Calculated properties

## orthorhombic Pb4S2SeTe [#25]
rev-vdW-DF2 results
cell volume per atom: 28.9 Å^3/atom

## rhombohedral Al5As4Sb [#160]
PBE results
cell volume per atom: 24.8 Å^3/atom

## tetragonal Hf2Au [#139]
PET-OMat-S (machine-learned potential) results
cell volume per atom: 20.6 Å^3/atom
measured: volume = 20.19 Å³/atom (diffraction)

## anti-K2NiF4-type Ba4Bi2O
LDA results
cell volume per atom: 34.9 Å^3/atom